Task: estimate the vdW-DF-cx result for roquesite (copper indium disulfide).
Answer: V/N 21 A^3/atom
Experimentally, it has a volume of 21.22 Å³/atom (diffraction).

Task: estimate the r2SCAN+rVV10 result for epsilon-iron monosilicide (remark: the same as without the splitting, since it is a metal in r²SCAN+rVV10).
Answer: highest Γ-point phonon frequency including LO-TO splitting 463 cm-1

Q: What does DFT (r2SCAN) give for smithsonite (ZnCO3) [R-3c]?
A: The formation enthalpy is -1.6 eV/atom.
Experiment gives it a formation enthalpy of -820 kJ/mol (powder, 298.15 K, DSC heat of decarbonation).

Q: What does PBE0 give for indium tribromide [C2/m, #12]?
A: The formation enthalpy is -1.0 eV/atom.
Experiment gives InBr3 (C2/m) a formation enthalpy of -406.3 kJ/mol, or -1.053 eV/atom (298 K).

Q: What does AM05 give for pyrite-type platinum diantimonide?
A: The isotropic modulus of rigidity is 63.0 GPa, the aggregate Young's modulus is 161 GPa, the ν_iso is 0.277, the single-crystal elastic constant C11 is 239 GPa, the single-crystal elastic constant C12 is 61.2 GPa and the single-crystal elastic constant C13 is 61.2 GPa.
As measured, it has a C11 of 260 GPa (pyrite, single crystal, 298 K, ultrasonic pulse-echo) and a C12 of 68 GPa (pyrite, single crystal, 298 K, ultrasonic pulse-echo).

Q: What does r2SCAN+D3 give for Ba(IO3)2·H2O [C2/c, #15]?
A: The lattice constant a is 13.119 angstrom, the b-axis length is 7.937 angstrom, the unit-cell edge length c is 8.992 angstrom and the β angle is 131.25 degrees.
When it is measured, b = 7.981 Å (single crystal, 295 K, single-crystal X-ray diffraction, on the paper's own axes).

Q: What does DFT (r2SCAN) give for layered monoclinic germanium disulphide?
A: The formation enthalpy is -0.4 eV/atom.
In experiments on it, the formation enthalpy is -125 kJ/mol, or -0.431 eV per atom (at 298 K, by fluorine bomb calorimetry).

Q: What does LAK give for Fe3P [I-4]?
A: The lattice constant a is 9.259 angstrom and the unit-cell edge length c is 4.713 angstrom.
Experimentally, it has a = 9.1, c = 4.45 Å (tetragonal).

Q: What does r2SCAN0 give for CsSCN [Pnma]?
A: The formation enthalpy is -0.6 eV/atom.
Experimentally, CsSCN (Pnma) has a formation enthalpy of -50 kcal/mol (298 K, thiocyanate).

Q: What does rVV10 give for zircon-type gadolinium orthovanadate?
A: The lattice constant a is 7.261 angstrom and the unit-cell edge length c is 6.412 angstrom.
When it is measured, a = 7.18, c = 6.3 Å (ZrSiO4 type).

Task: estimate the PBE0 result for α-germanium(II) selenide [Pnma, #62] (on the r2SCAN+rVV10 structure).
Answer: theoretical energy band gap 2.0 eV
Experimentally, it has a band gap of 1.1 eV (orthorhombic, indirect).

Task: estimate the optB86b-vdW result for ErPO4 [I41/amd].
Answer: lattice constant a 6.849 angstrom and unit-cell edge length c 6.001 angstrom
In experiments on it, a = 6.851, c = 5.997 Å (diffraction).